Calculated properties

crystal & space group & method & electronic DOS in a window of about ±0.2 eV centered on the Fermi energy [states/eV per atom] & average Fermi velocity [10⁵ m/s] & near-E$_{F}$ spin polarization [%] & largest atomic spin magnetic moment [Bohr magnetons] & measured \\
\hline
Ni & Fm$\bar{3}$m & DFT (r2SCAN) & 1.220 & 3.585 & -76.80 & 0.820 & ordered moment 0.62 μB (for Ni, neutron scattering) \\